Simulation summary

In the lab, unstrained ZnS (F-43m) shows a volume of 19.09 Å³/atom (diffraction). Within DFT-PBE, sphalerite (ZnS) (-0.75% uniaxial strain along [111]) is found to have a V/N of 20.1 Å³/atom. L12 HfAl3 (space group Pm-3m) was studied in DFT-PBEsol, where its V/N equals 16.7 Å³/atom. In the lab, unstrained GaP (F-43m) shows a volume of 20.24 Å³/atom (diffraction). Within PET-OMAD-S (machine-learned potential), zinc-blende GaP (+1.2% biaxial strain in the (001) plane) is found to have a V/N of 20.3 Å³/atom. Within DFT-PBEsol, AlBP2 (space group P-4m2) (at 5 GPa) is found to have a V/N of 15.1 Å³/atom. Within DFT-PBEsol, B2AsSb (space group R3m) (-3% uniaxial strain along [0001]) is found to have a V/N of 15.4 Å³/atom. Measurements on HAlO2 (Pmn21) find a volume of 7.05 Å³/atom (diffraction). Within DFT-PBE, HAlO2 (space group Pmn21) is found to have a V/N of 7.2 Å³/atom. ScAlGaN3 (space group P3m1) was studied in DFT-PBE, where its V/N equals 9.9 Å³/atom. ZrTaC2 (space group P4/mmm) (1 + 1 superlattice) was studied in DFT (r2SCAN), where its V/N equals 12.0 Å³/atom. When AlSb (F-43m) at ambient pressure is measured, the volume is 28.86 Å³/atom (diffraction). AlSb (space group F-43m) (at 0.5 GPa) was studied in DFT-PBEsol, where its V/N equals 28.9 Å³/atom. Within DFT-PBEsol, Ru3Rh (space group Pm-3m) is found to have a V/N of 13.4 Å³/atom. NaZnN (space group F-43m) was studied in DFT (r2SCAN), where its V/N equals 12.2 Å³/atom. In the lab, ScAuSn (F-43m) shows a volume of 22.04 Å³/atom (diffraction). Within PET-OMAD-S (machine-learned potential), MgAgAs-type ScAuSn is found to have a V/N of 22.0 Å³/atom.